Computed values

Li₂AuGa in F4̄3m, #216
functional: PBEsol
volume: 14.5 Å³ per atom
observed: volume = 14.81 Å³/atom (diffraction)

Ta₂O₅ in C2/m, #12
functional: MS2
remark: doubtful: a label or description may not fit the structure that was computed
volume: 17.7 Å³ per atom
observed: Ta2O5 (Pmmm): volume = 12.73 Å³/atom (diffraction)